Computed values

crystal, symmetry, case, theory, remark, volume [Å³ per atom], experiment
fcc lithium metal, -, -, LDA, -, 18.9, volume 21.35 Å³/atom (diffraction)
orthorhombic Ba₂SnTiO₆, Pmm2, -, SevenNet-l3i5+D3(BJ) (machine-learned potential), -, 13.7, -
cubic CaSO₄ (calcium sulfate), F4̄3m, +1% uniaxial strain along [001], PBE, -, 26.4, unstrained CaSO4 (Cmcm): volume 12.73 Å³/atom (diffraction)
monoclinic TaNbO₅, Cm, -, r²SCAN, -, 13.9, -
orthorhombic TiMo, Cmmm, -, EAM (force field), doubtful: it relaxed to a cell whose proportions differ from the given one's by over 8%, 16.5, -
HfO2, P42/nmc, +0.8% uniaxial strain along [100], PBEsol, -, 11.0, unstrained HfO2 (P21/c): volume 11.53 Å³/atom (diffraction)
tetragonal TiWRu₂, P4/mmm, -, PBEsol, -, 14.3, -
monoclinic TaVO₅, P2₁/m, -, PET-OMAD-S+D3(BJ) (machine-learned potential), -, 11.4, TaVO5 (Pnma): volume 16.19 Å³/atom (diffraction)
Si4GeSn3, Cm, +2% uniaxial strain along [100], r²SCAN, -, 25.8, -
β-antimony(III) telluride, C2/m, at 2 GPa, PBE+D3(BJ), -, 29.1, Sb2Te3 (R-3m) at ambient pressure: volume 31.24 Å³/atom (diffraction)
NbN, P63mc, at 3 GPa, PBEsol, -, 12.6, NbN (Fm-3m) at ambient pressure: volume 10.50 Å³/atom (diffraction)
hexagonal Hf₆NiSb₂, P6̄2m, -0.5% biaxial strain in the (0001) plane, PET-OMat-S (machine-learned potential), -, 20.7, -